Al8P3As4Sb (Pm) | hybrid DFT (HSE06) | volume per atom: 22.7 Å^3/atom
CaMgBiI (R-3m) | r²SCAN+D3(BJ) | lowest optical-branch frequency at the BZ center (negative for an imaginary mode): 34.04 cm-1
SrPdGa3 (I4mm) | DFT (r2SCAN) | electron-phonon resistivity at 300 K: 16.8 micro-ohm cm
TiTaNbC3 (Imm2) | DFT (r2SCAN) | mean density of states in a window of roughly ±0.4 eV centred on EF: 0.303 states/eV per atom
YTaN2O (Pmc21) | DFT (r2SCAN) | electron effective mass: 0.66 m_0
BaAuGe (P-6m2) | hybrid DFT (HSE06) | lowest optical-branch frequency at the BZ center (negative for an imaginary mode): 69.97 cm-1
AgGaSTe (Cc) | DFT (r2SCAN) (remark: doubtful) | mean electronic dielectric constant ε∞: 8.086 | long-wavelength index of refraction (isotropic average): 2.844
Ba4SSe3 (P4/mmm) | DFT (PBEsol) | mh* (harmonic average over directions): 0.488 m_0 | Hill-averaged shear modulus GH: 23.50 GPa | aggregate Young's modulus Y (VRH): 59.32 GPa | elastic stiffness coefficient c11: 71.09 GPa | elastic stiffness coefficient c12: 38.97 GPa
SrIrCoB2 (I-4m2) | DFT (PBEsol) | mean density of states in a window of roughly ±0.2 eV centred on EF: 0.232 states/eV per atom | Hill-averaged shear modulus GH: 70.48 GPa | aggregate Young's modulus Y (VRH): 172.7 GPa | elastic stiffness coefficient c11: 268.6 GPa | elastic stiffness coefficient c12: 91.38 GPa | elastic stiffness coefficient c13: 37.64 GPa
ZrCuPdAl (F-43m) | r²SCAN+D3(BJ)-ATM | enthalpy of formation: -0.62 eV per atom
Ru3ZnSiGe (I4/mmm) | DFT (PBEsol) | enthalpy of formation: -0.35 eV per atom
Al8PAs5Sb2 (R3m) | SCAN | calculated Eg (direct): 1.088 eV
AuBS2 (P21) | DFT (PBEsol) | volume per atom: 17.4 Å^3/atom
IrPtCuAl (F-43m) | DFT (PBEsol) | enthalpy of formation: -0.52 eV per atom
Mn2FeSn3 (Cmmm) | DFT (PBEsol) | magnetic moment: 0.96 μB per atom
A15 V3Au, biaxially strained by +1.6% in the (110) plane | DFT (r2SCAN) | volume per atom: 14.4 Å^3/atom; vs measured: unstrained V3Au (Pm-3m): volume 15.57 Å³/atom (diffraction)
Cd3IrAu2 (P4/mmm) | DFT (r2SCAN) | mean density of states in a window of roughly ±0.2 eV centred on EF: 0.388 states/eV per atom | unscreened plasma energy averaged over polarisation directions: 6.141 eV | bare in-plane plasma frequency ωp,ab: 6.023 eV | ħω_p,c: 6.371 eV | orientationally averaged ρλ figure of merit: 11.75 10⁻¹⁶ Ω m² | in-plane ρλ product: 11.64 10⁻¹⁶ Ω m²
YbNi4Au (F-43m) | DFT-LDA (remark: 4f moments left out) | mean density of states in a window of roughly ±0.2 eV centred on EF: 1.106 states/eV per atom | largest local spin magnetic moment μ_spin: 0.000 μB
CdHgSnSiBi4 (I-4) | DFT (PBEsol) | mean density of states in a window of roughly ±0.4 eV centred on EF: 0.191 states/eV per atom | ω_max(Γ) of the simulation cell: 278.7 cm-1 | mixing energy relative to Hg2SnSiBi4 and Cd2SnSiBi4 in the I-4 structure: 1.067 meV atom⁻¹
Ta3Ge4Si2 (C222) | DFT (r2SCAN) | unit-cell edge length a: 4.910 Å | b: 8.497 Å | c: 6.680 Å | ρ_calc: 10.60 g cm⁻³ | average nearest-neighbour interatomic distance: 2.602 Å
Sr5MgS6 (C2/m), uniaxial strain ∥ [010]: -1.2% | hybrid DFT (HSE06) | volume per atom: 25.7 Å^3/atom
CrRh2Sn (I4/mmm) | SevenNet-0 (machine-learned potential) | volume per atom: 15.5 Å^3/atom
Sn3C3Si2 (P3m1) | hybrid DFT (HSE06) | volume per atom: 16.7 Å^3/atom
Ga2NSb (Pmc21), uniaxial strain ∥ [100]: +2.4% | PET-OMat-S (machine-learned potential) (remark: without LO-TO splitting) | top zone-centre optical mode: 509 cm-1
RuBiSe (P21/c) | DFT (PBEsol) | enthalpy of formation: -0.27 eV per atom
Ta2Pt3 (I4/mmm) | DFT (PBEsol) | ρ_calc: 20.00 g cm⁻³ | average nearest-neighbour interatomic distance: 2.772 Å | unit-cell edge length a: 2.796 Å | c: 20.12 Å | ⟨dNN⟩ (Ta site, 12-fold coordination): 2.801 Å
RbIO3 (R3m) | hybrid DFT (HSE06) | lowest optical-branch frequency at the BZ center (negative for an imaginary mode): 69.53 cm-1
LuAuOS (Cmme) | DFT (PBEsol) | volume per atom: 16.6 Å^3/atom
hexagonal diamond Si (P63/mmc) | GW (G₀W₀@r²SCAN) | calculated Eg (direct): 1.785 eV; vs measured: Si (diamond, Fd-3m): smallest direct gap 3.4 eV (approximate)
In3Ga2As5 (R3m) | DFT (r2SCAN) | lowest optical-branch frequency at the BZ center (negative for an imaginary mode): 34.88 cm-1
Sc3Pt2 (P-3m1) | PET-MAD-S 1.6 (machine-learned potential) | volume per atom: 20.3 Å^3/atom
Rh2CuAl (P4/mmm) | DFT (r2SCAN) | ρ_calc: 9.520 g cm⁻³ | average nearest-neighbour interatomic distance: 2.560 Å | unit-cell edge length a: 4.178 Å | c: 2.961 Å | ⟨dNN⟩ (Rh site, 12-fold coordination): 2.692 Å